Calculated properties

Task: estimate the r2SCAN meta-GGA result for a neutral hafnium vacancy (VHf) (next to 2 C and 4 N) in Hf$_{2}$CN (space group P4/mmm, #123) (relative to the pure elements, supercell of 32 atoms).
Answer: ΔE$_{f}$ 4.11 eV

Q: What does DFT (PBEsol) give for a neutral boron vacancy (VB) in GaBP$_{2}$ (space group P3m1, #156) (relative to the pure elements, supercell of 36 atoms)?
A: The ΔE$_{f}$ is 0.79 eV.

Q: What does TPSS give for W substituting for Zr in Zr2TaC2N (space group I4/mmm) (1 in 10)?
A: The mean density of states in a window of roughly ±0.4 eV centred on E$_{F}$ is 0.295 states/eV per atom.

Q: What does WC give for the (110) surface of SnGeTe2 (space group P4/mmm) (6.1 Å film)?
A: The VBM depth below vacuum is 4.07 eV.

Task: estimate the r2SCAN meta-GGA result for RuPt2Al3 (space group P2/m).
Answer: cell volume per atom 13.8 A^3/atom

Task: estimate the DFT (PBE) result for a neutral strontium vacancy (VSr) in SnTiSr$_{2}$O$_{6}$ (space group I4/m, #87) (30-atom host supercell) (remark: doubtful: the moment doesn't fit the electron count, so bands are partly filled on this k-mesh).
Answer: net μ$_{spin}$ per cell 0.801 μ_B and maximum local spin moment 0.063 μ_B

Task: estimate the HSE06 hybrid DFT result for the BiSrBaCl(110) surface (space group P4/mmm, #123) (t$_{film}$ = 6.6 Å).
Answer: electron affinity χ 2.37 eV

In the lab, bulk NaNO2 (Imm2) shows an optical gap of 3.14 eV (single crystal, 298 K, approximate, optical absorption edge).
Task: estimate the PBEsol+D3(BJ) result for a (010) slab of NaNO$_{2}$ (sodium nitrite) (space group Imm2, #44) (t$_{film}$ = 8.1 Å).
Answer: theoretical bandgap energy 1.76 eV

In the lab, AlIr (Pm-3m) shows a = 2.985 Å (B2).
Q: What does r2SCAN meta-GGA give for B2 AlIr?
A: The unit-cell edge length a is 2.995 Å.

Q: What does RPBE give for In substituting for Si in willemite-II Si3N4 (space group I-43d) (1 in 12) (remark: doubtful: it includes the strain energy of another functional's geometry)?
A: The substitution energy E$_{sub}$ is 4.36 eV.

Q: What does DFT (PBEsol) give for the SnSi$_{3}$(001) surface (space group Cmcm, #63) (H-capped slab of thickness 8.0 Å)?
A: The electron affinity χ is 3.57 eV.

Task: estimate the PET-OMAD-S+D3(BJ) (machine-learned potential) result for the (11-20) surface of TiSiC2 (space group P3m1) (8.0 Å film).
Answer: surface energy per unit area 2.55 J/m2

Task: estimate the PET-OMAD-S (machine-learned potential) result for the (10-10) surface of Hf2S (space group P63/mmc) (11.6 Å film).
Answer: surface energy per unit area 1.97 J/m2

Q: What does SevenNet-l3i5 (machine-learned potential) give for the CuZrSiAs(100) surface (space group P4/nmm, #129) (t$_{film}$ = 3.6 Å)?
A: The surface energy per unit area is 1.26 J/m2.

Experimentally, SnSSe (alloy, P-3m1) has a band gap of 1.59 eV (nanostructure, diffuse reflectance).
Q: What does PBE+D3(BJ) give for a neutral sulfur vacancy (VS) (site 4 of 4) in SnSSe (space group P3m1, #156) (36-atom host supercell)?
A: The theoretical largest gap near E$_{F}$ is 0.315 eV and the theoretical E$_{LUMO}$ − E$_{HOMO}$ is 0.315 eV.

Task: estimate the DFT-LDA result for a two-dimensional (2D) nanosheet of Ga$_{2}$AlLi$_{3}$S$_{6}$ (space group C2, #5) (3-layer).
Answer: theoretical direct band gap 2.047 eV